First-principles data

Crystal & Symmetry & System & Theory & Remark & Highest zone-center phonon [cm-1] & experiment \\
\hline
In$_{4}$NAs$_{3}$ & Amm2, #38 & in the In$_{4}$NP$_{3}$ lattice & r2SCAN & without LO-TO splitting & 487 & - \\
Cu$_{2}$MgBaP$_{2}$ & P$\bar{3}$m1, #164 & +1% biaxial strain parallel to (11$\bar{2}$0) & PBEsol & without LO-TO splitting & 280 & - \\
Sr$_{2}$SeH$_{2}$ & I4/mmm, #139 & - & PBEsol & without LO-TO splitting & 929 & - \\
AlGa$_{3}$N$_{2}$Sb$_{2}$ & Cmm2, #35 & - & HSE06 & without LO-TO splitting & 675 & - \\
zinc-blende HgSe & F$\bar{4}$3m, #216 & - & r2SCAN & without LO-TO splitting & 115 & highest zone-centre phonon = 132 cm⁻¹ (far-infrared reflectivity) \\
InLiTe$_{2}$ & P$\bar{3}$m1, #164 & - & PBEsol & without LO-TO splitting & 250 & - \\
MgHf3As4 & Pm-3m & - & r2SCAN & without LO-TO splitting & 252 & - \\
ordered Sn$_{0.1}$Ge$_{0.3}$Si$_{0.6}$ & I$\bar{4}$m2, #119 & uniaxial [110] strain of -1% & GFN1-xTB (tight binding) & without LO-TO splitting & 464 & - \\